[HSE06 hybrid DFT] Al3NbV2O12 (C2/m): computed band gap = 4.04 eV
[r2SCAN meta-GGA] chalcopyrite CuBSe2: computed least direct gap = 1.71 eV
[r2SCAN+rVV10] Bi13O20 (R3): computed band gap = 1.58 eV
[r2SCAN+U] Ca2CoMnO6 (R-3): largest atomic moment = 2.62 μB, magnetisation = 0.45 T, lead of parallel spins over the best other order = 2 meV per magnetic atom
[r2SCAN+rVV10] Ba2NiIrBr (P-6m2): volume = 28.3 Å³/atom
[r2SCAN meta-GGA] CsK2Cu3P2 (R-3m): computed band gap = 1.37 eV
[r2SCAN meta-GGA] SrInAsO (P63mc): volume = 23.2 Å³/atom
[HSE06 hybrid DFT] K3HTe (Pm-3m): computed least direct gap = 4.14 eV
[rev-vdW-DF2, an upper bound] gamma-SnF2: depth of the polar well = 0.0 meV per atom, barrier to reversing the polarisation = 0.0 meV per atom
[r2SCAN meta-GGA] SrMg2RuH8 (P-3m1): density = 3.33 g/cm³, energy above competing phases = -19 meV/atom, cohesive energy = 3.02 eV/atom
[r2SCAN+rVV10] K2Ag3BH4 (P-3): density = 3.44 g/cm³, energy above competing phases = 66 meV/atom, cohesive energy = 2.91 eV/atom, states at Fermi level = 0.20 per eV per atom
[r2SCAN meta-GGA] Li8Zr5S14 (C2/m): magnetic moment = 0.00 μB/atom
[r2SCAN meta-GGA] LaZn3P3 (P6_3/mmc): magnetic moment = 0.00 μB/atom
[r2SCAN meta-GGA] rosiaite-type SrSb2O6: formation energy = -2.08 eV/atom
[HSE06 hybrid DFT] CuGaCl4 (P-42c): computed least direct gap = 3.68 eV
[r2SCAN meta-GGA] LuCuS2 (Pnma): hole mass in the heaviest direction = 1.81 mₑ, holes' distance to the next band at their edge = 0.07 eV, electrons' least distance to the next band, among the states near their edge = 0.00 eV, holes' least distance to the next band, among the states near their edge = 0.00 eV
[DD-r2SCANH with spin-orbit coupling] NaIn(CO3)2 (R-3): excess of the least direct gap over the band gap by DD-r2SCANH = 0.89 eV
[r2SCAN+rVV10] NiBi6Br (C2/m): volume = 32.0 Å³/atom
[r2SCAN+rVV10] BiSBr (Pnma): volume = 29.1 Å³/atom [experiment: volume = 26.00 Å³/atom (diffraction)]
[r2SCAN meta-GGA] Rb2Pd3PtO6 (R-3m) (remark: with a line 84% as strong at 487 cm⁻¹): frequency of the strongest infrared line = 558 cm⁻¹
[r2SCAN meta-GGA] Li2Mg2HgCd5 (R-3m): formation energy = -0.19 eV/atom
[DFT (PBEsol)] ZnGa2ZrN4 (R3m): formation energy = -0.79 eV/atom
[r2SCAN+rVV10] Lu2Cr4GaAl (R-3m): computed band gap = 0.89 eV
[r2SCAN meta-GGA] LuAgCdIn (F-43m): computed band gap = 0.00 eV
[r2SCAN+rVV10] CdCl2·H2O (Pnma): volume = 16.0 Å³/atom
[linear response in r2SCAN] BaLaPt2 (P2_1/m): electron-phonon coupling λ in r2SCAN = 0.30
[r2SCAN+rVV10] LiAgNb2O6 (R3): volume = 11.5 Å³/atom
[Boltzmann equation in r2SCAN] KAcHf2O6 (Pmn2_1), temperature: 300: mean lattice thermal conductivity at 300 K by the Boltzmann equation in r2SCAN = 2.29 W/(m K), lattice thermal conductivity in its worst direction at 300 K by the Boltzmann equation in r2SCAN = 2.10 W/(m K), ratio of the best direction's lattice thermal conductivity to the worst's at 300 K by the Boltzmann equation in r2SCAN = 1.15, mean width of the phonons, as a share of their frequency, at 300 K by the Boltzmann equation in r2SCAN = 3.6 %, share of the lattice thermal conductivity that is tunnelling between modes at 300 K by the Boltzmann equation in r2SCAN = 25 %
[DFT (PBEsol)] zinc-blende BP, carriers: holes, per-atom: 0.1: superconducting temperature with 0.1 holes per atom = 2.0 K, superconducting temperature by anisotropic theory with 0.1 holes per atom = 2.0 K, electron-phonon coupling λ with 0.1 holes per atom = 0.39, logarithmic mean energy of the phonons that couple with 0.1 holes per atom = 58.1 meV
[r2SCAN+rVV10] KGeP (R3m): formation energy = -0.38 eV/atom
[r2SCAN meta-GGA] Sr2Pt (Pnma), no spin: formation energy = -0.70 eV/atom
[r2SCAN meta-GGA] Ti2CuAl5 (P4/mmm): density = 4.09 g/cm³, energy above competing phases = -14 meV/atom, cohesive energy = 4.34 eV/atom, states at Fermi level = 0.33 per eV per atom